Computed values

[HSE06@PBE] SnWO5 [Pm], +1.5% biaxial strain in the (001) plane: calculated smallest direct gap = 2.621 eV
[rVV10] W3MoS8 [P-6m2], on the lattice of W3MoSe8: mean distance to the nearest neighbour = 2.476 Å, mean distance from the S site to its 3 nearest neighbours = 2.476 Å
[PBE] LaSnAlTiO6 [F-43m], +1% uniaxial strain along [111]: lattice constant a = 7.766 Å, density = 6.076 g/cm³
[r2SCAN] jacutingaite (Pt2HgSe3): lattice constant a = 7.434 Å, lattice constant c = 5.418 Å, density = 10.60 g/cm³, mean distance to the nearest neighbour = 2.540 Å; vs experiment: a = 7.348, c = 5.295 Å (powder X-ray diffraction), density = 10.9 g/cm³ (jacutingaite, synthetic)